Calculated properties

PbS2 [I4/mcm, no. 140] | PET-OMAD-S (machine-learned potential) | V/N: 23.0 Å^3/atom
InCu3O2 [R-3m, no. 166], at 15 GPa | DFT (PBEsol) | V/N: 13.0 Å^3/atom
BaCu2Si [P63/mmc, no. 194] | r2SCAN+SOC | V/N: 21.2 Å^3/atom
NaScOsH6 [F-43m, no. 216] | r2SCAN meta-GGA | V/N: 8.6 Å^3/atom
ZrCl4 [I-42m, no. 121] | PET-OMAD-S+D3(BJ) (machine-learned potential) | V/N: 28.9 Å^3/atom [measured: ZrCl4 (P2/c): volume 27.82 Å³/atom (diffraction)]
B-Ta2O5 [C2/c] | DFT (PBEsol) | V/N: 12.0 Å^3/atom [measured: Ta2O5 (Pmmm): volume 12.73 Å³/atom (diffraction)]
SnBr2 [C2/m, no. 12] | DFT-LDA | V/N: 29.2 Å^3/atom
KCuCl2 [R-3m] | PET-MAD-S 1.6 (machine-learned potential) | V/N: 35.1 Å^3/atom
SbTeSe4 [P2/m, no. 10] | DFT (PBEsol) | V/N: 25.3 Å^3/atom
Zn2SnO4 [I-42m, no. 121] | r2SCAN meta-GGA | V/N: 14.3 Å^3/atom
NbRh2Hg [I4/mmm, no. 139] | HSE06 hybrid DFT | V/N: 15.7 Å^3/atom
Ga4AlN4Sb [Imm2, no. 44] | PET-MAD-S 1.6 (machine-learned potential) | V/N: 13.4 Å^3/atom
CaYCo2Ge2 [P-3m1, no. 164] | r2SCAN meta-GGA (remark: doubtful: it relaxed to a cell whose proportions differ from the given one's by over 8%) | V/N: 19.0 Å^3/atom
SiSO [I212121, no. 24] | DFT (PBEsol) | V/N: 18.3 Å^3/atom
In5GaS8 [I-4, no. 82] | DFT (PBEsol) | V/N: 22.8 Å^3/atom
CoNi2In3 [P4/mmm, no. 123] | r2SCAN meta-GGA | V/N: 15.2 Å^3/atom